Simulation summary

Experiment gives Fe1 O1 (R-3m) a volume of 10.05 Å³/atom (10 K, diffraction). MACE-MPA-0 (machine-learned potential) gives Fe1 O1 (P4<sub>2</sub>/mmc) (remark: not the ground state) a volume of 13.3 Å³/atom.

PBE+U gives Co2 Hf1 O5 (Cmcm) a volume of 12.2 Å³/atom.

PBE gives Cd1 Hg1 S1 Te1 (R3m) (-3% equibiaxial strain in (0001)) a volume of 30.2 Å³/atom.

r²SCAN gives Sn2Si4C5Ge (Pm) (-1.2% uniaxial strain along [100]) a volume of 13.2 Å³/atom.

Experiment gives Bi2 Pt1 (Pa-3) a volume of 25.08 Å³/atom (diffraction). PET-MAD-S 1.6 (machine-learned potential) gives Bi2 Pt1 (P-3m1) a volume of 27.4 Å³/atom.

r²SCAN predicts that Nb2Ti6Si7Ge (Pmmm) has a volume of 15.0 Å³/atom.

PBEsol gives α-Ti<sub>3</sub>AlC<sub>2</sub> (uniaxial strain ε = -1.5% along [0001]) a volume of 12.3 Å³/atom.

SevenNet-0 (machine-learned potential) gives Hg1 Pb1 S1 Se1 (R3m) (at 1 gigapascals) a volume of 26.0 Å³/atom.